Computed values

We ran r²SCAN on tetragonal niobium antimonide Nb3Sb (I-42m) and found that its energy of formation is -0.16 eV per atom.
We ran HSE on ZnGaAlO4 (Imma) and found that its net moment is 0.00 μB per atom.
When orthorhombic Ag2HgSiSeS3 (Pmn21) is calculated with r2SCAN+rVV10, the volume is 22.7 Å³ per atom.
We ran r2SCAN+D4 on the (0 1 2) surface plane of monoclinic tantalum sulfide TaS5 (P21/m) and found that its work function is 4.88 eV.
We ran r²SCAN on trigonal Y-Cu-Ga compound Y3Cu2Ga (P-3m1) and found that its net moment is 0.00 μB per atom.
When the (1 -1 1) surface plane of triclinic magnesium niobium oxide MgNb4O10 (P1) is calculated with r²SCAN (remark: may be polar), the surface energy is 1.21 J/m².
We ran r²SCAN on orthorhombic Pt-Ga compound Pt5Ga3 (Cmmm) and found that its bulk modulus is 212 GPa.
We ran r2SCAN+rVV10 on the (110) surface of EuRh3B (Pm-3m) and found that its surface energy is 2.21 J/m².
We ran RPBE against the same mixture relaxed again on orthorhombic Sr-Co-Ga compound SrCoGa4 (Pmma) (compare: mixture) and found that its energy in RPBE above the mixture of its competing phases is 19 meV per atom.
We ran HSE on monoclinic Bi3SbTe6 (P21/m) and found that its calculated least direct gap is 1.01 eV and its calculated band gap with spin-orbit coupling is 0.52 eV.
We ran r²SCAN on gamma-cesium lead iodide (Pnma) and found that its volume is 46.6 Å³ per atom. In the lab, it shows a volume of 47.46 Å³/atom (295 K, diffraction).
When the (101) surface of bct Sn (I4/mmm) is calculated with r²SCAN, the surface energy is 0.33 J/m². In the lab, Sn (I41/amd) shows a mean surface energy of 0.68 J/m² (polycrystal).
When trigonal Ta-V-Cr-Al compound Ta3VCr7Al (P3m1) is calculated with r²SCAN, the bulk modulus is 234 GPa.
When the (11-26) surface of Zr3Ru4In (R-3m) is calculated with r²SCAN, the surface energy is 2.37 J/m².
When monoclinic BiTeSe3 (P21/m) is calculated with HSE, the calculated band gap is 0.00 eV.
When the (21-30) surface plane of NiAs-type magnesium telluride (P63/mmc) is calculated with r2SCAN+rVV10, the surface energy is 0.60 J/m².
We ran r2SCAN+rVV10 on the (331) surface of ZnMn3Te4 (P-43m) and found that its surface energy is 0.55 J/m².
When monoclinic Ga(NO2)(NO3)4 (C2) is calculated with r2SCAN+rVV10, the bulk modulus is 20 GPa.
When monoclinic SrGa2O4 (strontium gallate) (P21/c) is calculated with r²SCAN, the bulk modulus is 83 GPa.
When the (11-22) surface plane of hexagonal Ta5Si3N (P63/mcm) is calculated with r²SCAN, the surface energy is 2.15 J/m².
We ran r2SCAN+rVV10 on triclinic cadmium beryllium niobium telluride Cd31Be8NbTe40 (P1) and found that its density is 5.74 g/cm³, its energy above competing phases is 41 meV/atom and its cohesive energy is 2.71 eV/atom.
When the Ti_Cu defect in monoclinic Cu6Zn3Sn3Se4S8 (Cm) is calculated with r2SCAN, against HSE06's band edges, the defect's deepest level, from the nearer band edge is 0.43 eV, the peak of the defect's emission is 0.32 eV and the defect's classical barrier to capture is 0.15 eV.
We ran r²SCAN on the (3 3 1) surface plane of cubic Mg-Cu compound MgCu5 (F-43m) and found that its surface energy is 1.47 J/m².
We ran HSE on SrZn2O3 (Immm) and found that its calculated least direct gap is 3.65 eV.